1. rhombohedral As5BGa3In (space group R3m), in the unit cell of InGa3BP5: DFT (PBEsol) electronic DOS in a window of about ±0.2 eV centered on the Fermi energy 0.045 states/eV per atom
2. cubic CdLu3N (cadmium lutetium nitride) (space group Pm-3m): MACE-MPA-0 (machine-learned potential) ΔH_f -0.92 eV per atom
3. tetragonal BeMgP4Si2 (space group I-4): HSE12 reciprocal of the direction-averaged inverse hole effective mass 0.363 m₀
4. LaScNi2Sn2 (space group P-3m1), +1.5% shear strain between [11-20] and [0001]: HSE06 hybrid DFT electronic DOS in a window of about ±0.2 eV centered on the Fermi energy 0.317 states/eV per atom, E(ε) − E(0) 0.691 meV atom⁻¹, shear stress component 0.719 GPa
5. tetragonal Sr2Ir2GaGe (strontium iridium gallium germanide) (space group P4mm): SevenNet-l3i5 (machine-learned potential) (remark: doubtful: it relaxed to a cell whose proportions differ from the given one's by over 8%) ΔH_f -0.65 eV per atom
6. hexagonal CsNaS (cesium sodium sulfide) (space group P-6m2): HSE06 hybrid DFT atomic volume 32.6 Å³/atom; vs experiment: CsNaS (P4/nmm): volume = 30.43 Å³/atom (diffraction)
7. trigonal NiSe2 (nickel diselenide) (space group P-3m1), (0001)-plane biaxial strain: -1.2%: r2SCAN+D3(BJ) a-axis lattice constant 3.499 Å, unit-cell edge length c 5.039 Å, mass density 6.735 g/cc, ⟨d_NN⟩ 2.368 Å, d_min(Ni–first shell) 2.368 Å, largest Ni–ligand distance in the first coordination shell 2.368 Å; vs experiment: unstrained NiSe2 (pyrite, Pa-3): density = 6.792 g/cm³ (powder, X-ray)
8. monoclinic Ca4Cl5P (space group C2/m), in the unit cell of Ca4PBr5: DFT (PBEsol) calculated lowest direct band-gap energy E_dir 2.059 eV